Simulation summary

According to r2SCAN, In6P3As2Sb (P-4m2) (remark: doubtful: the gap is so narrow that the bands may be inverted) has an electron effective mass m* of 0.03 m₀.
At the HSE06+D3(BJ) level, ZrTiV2S8 (C2/m) shows a DOS near E_F (about ±0.4 eV) of 0.084 states/eV per atom, a near-E_F spin polarization of 60.50 %, a maximum phonon frequency at Γ (simulation cell) of 388.1 cm^-1 and a maximum local spin moment of 1.065 μB.
At the HSE06 level, LuScAs2O8 (I-4m2) shows a ΔH_f of -2.41 eV per atom.
At the rVV10 level, Nb6IrPd (I4/mmm) shows a DOS near E_F (about ±0.2 eV) of 1.085 states/eV per atom.
At the PBEsol level, KClF2 (C2/m) shows a volume of 22.2 A^3/atom.
According to r2SCAN, CNb2 (P-3m1) has an a-axis lattice constant of 3.133 Å, a c lattice constant of 4.983 Å, a density of 7.754 g/cm^3, an average nearest-neighbor distance ⟨d_NN⟩ of 2.197 Å and an average distance from Nb to its 3 nearest neighbors of 2.197 Å. As measured, CNb2 (P-3m1) has a = 3.122, c = 4.964 Å (Mo2C type) and a density of 7.86 g/cm³ (Mo2C type, pycnometer).
At the PBEsol level, Sc2InGa3N6 (Pm) shows an electron effective mass m* of 0.22 m₀.
At the optB88-vdW level, FePt2Ni (Cmmm) shows a net magnetization of 1.17 μB per atom.
At the B1WC level, palmierite-type barium orthovanadate shows a calculated lowest direct bandgap of 5.419 eV. When it is measured, the band gap is 3.57 eV (powder, UV-vis diffuse reflectance).
According to HSE06, Rb2Na2ZrS3Se (P1) has a calculated band gap E_g of 3.78 eV.
According to MS2, MgZrIrIn (F-43m) has a ΔH_f of -0.52 eV per atom.
At the PBEsol level, VCrIr3Co3 (P-6m2) (remark: without LO-TO splitting) shows a top zone-centre optical mode of 286 cm^-1.
According to r2SCAN+rVV10, FeAuF6 (R-3) has a ΔH_f of -1.83 eV per atom.
At the SevenNet-0 (machine-learned potential) level, AgAl4Si (I41/amd) shows a G_H of 7.41 GPa, a Young's modulus (Voigt–Reuss–Hill average) of 21.59 GPa, a C11 of 85.96 GPa, a C12 of 81.79 GPa, a C13 of 78.89 GPa and a C33 of 98.86 GPa.
At the PET-MAD-S 1.6 (machine-learned potential) level, Ga2Te3 (gallium(III) telluride) (I4_1md) (biaxial ε_∥ = +1.5%, (001) plane) shows a strain energy E_s of 2.856 meV/atom and an avg. in-plane stress (+ = tension) of 0.839 GPa.
According to LDA, Cs3TeH (Pm-3m) has a ΔH_f of -0.94 eV per atom.